{"formula": "CoRhGe", "sg": "Pnma", "xc": "r²SCAN", "calculated VBM–CBM gap [eV]": 0.00}
{"formula": "Li2CuScN2", "sg": "R-3m", "xc": "GGA-PBEsol", "calculated VBM–CBM gap [eV]": 0.26}
{"formula": "LiBe3O2(BO3)", "sg": "P2_1", "xc": "r²SCAN", "calculated VBM–CBM gap [eV]": 7.39}
{"formula": "Ba2CePdO6", "sg": "Fm-3m", "xc": "HSE", "calculated VBM–CBM gap [eV]": 3.43}
{"formula": "boron nitride", "sg": "P6_3mc", "xc": "HSE06+D3", "calculated VBM–CBM gap [eV]": 7.06, "experimental value": "BN (hexagonal (α-BN), P63/mmc): band gap = 6.0 eV (approximate)"}
{"formula": "WGaSi", "sg": "P3_212", "xc": "r²SCAN", "calculated VBM–CBM gap [eV]": 0.00}
{"formula": "Ta3O4N", "sg": "P-3c1", "xc": "r²SCAN", "remark": "without spin-orbit coupling", "calculated VBM–CBM gap [eV]": 0.00}
{"formula": "Ge3Se4", "sg": "Pm", "xc": "r2SCAN+rVV10", "calculated VBM–CBM gap [eV]": 0.20}
{"formula": "Ba2Sr2MnFeTaWO12", "sg": "R3", "xc": "r²SCAN", "calculated VBM–CBM gap [eV]": 0.35}
{"formula": "SrTaCu2As3", "sg": "Pnna", "xc": "r²SCAN", "calculated VBM–CBM gap [eV]": 0.00}
{"formula": "Y2Cr3Sn5", "sg": "P4/mnc", "xc": "r²SCAN", "calculated VBM–CBM gap [eV]": 0.00}
{"formula": "BaCuFeO3", "sg": "P2/c", "xc": "r2SCAN+U", "calculated VBM–CBM gap [eV]": 1.51}
{"formula": "In2AlN2", "sg": "P2_1/c", "xc": "r²SCAN", "calculated VBM–CBM gap [eV]": 0.00}
{"formula": "Hg2CdSe2", "sg": "R-3m", "xc": "GGA-PBEsol", "calculated VBM–CBM gap [eV]": 0.00}
{"formula": "Li2AgF6", "sg": "P2_1/c", "xc": "HSE", "calculated VBM–CBM gap [eV]": 2.21}
{"formula": "ErScO3", "sg": "Pnma", "xc": "HSE", "remark": "4f levels left out", "calculated VBM–CBM gap [eV]": 6.42}
{"formula": "Cd2Ru2O7", "sg": "Fd-3m", "xc": "HSE", "calculated VBM–CBM gap [eV]": 1.53}
{"formula": "ZrPdB", "sg": "Pmmm", "xc": "r²SCAN", "calculated VBM–CBM gap [eV]": 0.00}
{"formula": "Tl2CdSnTe4", "sg": "I-42m", "xc": "r2SCAN+rVV10", "calculated VBM–CBM gap [eV]": 0.54}
{"formula": "MgSi2O5", "sg": "Pmmn", "xc": "HSE", "calculated VBM–CBM gap [eV]": 6.53}
{"formula": "Bi14Fe12MoO42", "sg": "C2", "xc": "r2SCAN+rVV10", "calculated VBM–CBM gap [eV]": 1.38}
{"formula": "CaAlSn5", "sg": "R3m", "xc": "r²SCAN", "calculated VBM–CBM gap [eV]": 0.00}
{"formula": "In3WO6", "sg": "Pm", "xc": "r²SCAN", "calculated VBM–CBM gap [eV]": 0.00}
{"formula": "AcZr5Ga3", "sg": "Immm", "xc": "r²SCAN", "calculated VBM–CBM gap [eV]": 0.00}
{"formula": "Lu2NiO3(O2)", "sg": "C2/m", "xc": "r2SCAN+U", "calculated VBM–CBM gap [eV]": 2.44}
{"formula": "ZnSnSiO5", "sg": "Pcca", "xc": "r2SCAN+rVV10", "calculated VBM–CBM gap [eV]": 3.08}
{"formula": "La3B2", "sg": "P4/mbm", "xc": "r²SCAN", "calculated VBM–CBM gap [eV]": 0.00}
{"formula": "iron(II) molybdate", "sg": "P-42_1m", "xc": "r2SCAN+U", "calculated VBM–CBM gap [eV]": 1.34}
{"formula": "Sr2Zn4Mn2As2Te5", "sg": "I-4m2", "xc": "HSE", "calculated VBM–CBM gap [eV]": 1.66}
{"formula": "WTeO6", "sg": "Imma", "xc": "HSE", "calculated VBM–CBM gap [eV]": 3.80}
{"formula": "NiS", "sg": "Pmma", "xc": "r2SCAN+rVV10", "calculated VBM–CBM gap [eV]": 0.00, "experimental value": "NiS (hexagonal NiAs-type, low-temperature phase, P63/mmc): band gap = 0.15 eV (single crystal, optical reflectivity)"}
{"formula": "Y2Pt3Si", "sg": "Pc", "xc": "r²SCAN", "calculated VBM–CBM gap [eV]": 0.00}